{"compound": "indium aluminum antimonide (In2AlSb3)", "space_group": "Imm2", "method": "DFT (PBEsol)", "calculated smallest valence-to-conduction band gap at the same k-point [eV]": 0.213}
{"compound": "As3B5PSb", "space_group": "R3m", "method": "DFT (PBEsol)", "calculated smallest valence-to-conduction band gap at the same k-point [eV]": 1.522}
{"compound": "barium molybdenum oxide (Ba3MoO6)", "space_group": "C2/m", "system": "(010) surface, slab thickness = 12.1 Å", "method": "HSE06 hybrid DFT", "remark": "doubtful: the cells may differ in a second way, such as a distortion that only some of them made, so their differences needn't come from the stated change", "calculated smallest valence-to-conduction band gap at the same k-point [eV]": 3.895}
{"compound": "Na2Nb2Se3S", "space_group": "P3m1", "system": "(11-20) surface, 5.2 Å film", "method": "HISS", "calculated smallest valence-to-conduction band gap at the same k-point [eV]": 0.993}
{"compound": "ordered InP0.25As0.25Sb0.5 (11-20) surface", "space_group": "P3m1", "system": "slab thickness = 4.4 Å", "method": "HISS+SOC", "calculated smallest valence-to-conduction band gap at the same k-point [eV]": 2.289}
{"compound": "yttrium scandium indium nitride (YScIn2N4)", "space_group": "P4mm", "system": "(110) surface, slab thickness = 4.7 Å", "method": "HSE12s", "calculated smallest valence-to-conduction band gap at the same k-point [eV]": 1.769}
{"compound": "orthorhombic lead(II) chloride (110) surface", "system": "slab thickness = 5.4 Å", "method": "DFT-LDA", "calculated smallest valence-to-conduction band gap at the same k-point [eV]": 3.533, "measured": "PbCl2 (Pnma): band gap = 4.86 eV (probably a direct gap, at an unstated temperature, from optical spectra, on microcrystals embedded in NaCl)"}
{"compound": "Cu2O4SiZn", "space_group": "C2/m", "method": "HSE06 hybrid DFT", "calculated smallest valence-to-conduction band gap at the same k-point [eV]": 3.074, "harmonic average of the effective mass of holes over crystal directions [m_0]": 1.799}
{"compound": "strontium arsenide (010) surface", "space_group": "Immm", "system": "slab thickness = 8.9 Å", "method": "r2SCAN+rVV10", "calculated smallest valence-to-conduction band gap at the same k-point [eV]": 0.284}
{"compound": "scandium(III) selenide", "space_group": "P21/m", "method": "HSE03", "calculated smallest valence-to-conduction band gap at the same k-point [eV]": 1.736, "measured": "Sc2Se3 (Fddd): band gap = 2.13 eV"}
{"compound": "ordered Mg0.5Cd0.5S0.5Se0.5", "space_group": "P4/mmm", "method": "HSE06 hybrid DFT", "calculated smallest valence-to-conduction band gap at the same k-point [eV]": 1.956}
{"compound": "rubidium scandium sulfide (RbScS2)", "system": "slab model of the (11-20) surface, ≈10-Å-thick layer", "method": "TASK", "calculated smallest valence-to-conduction band gap at the same k-point [eV]": 2.578}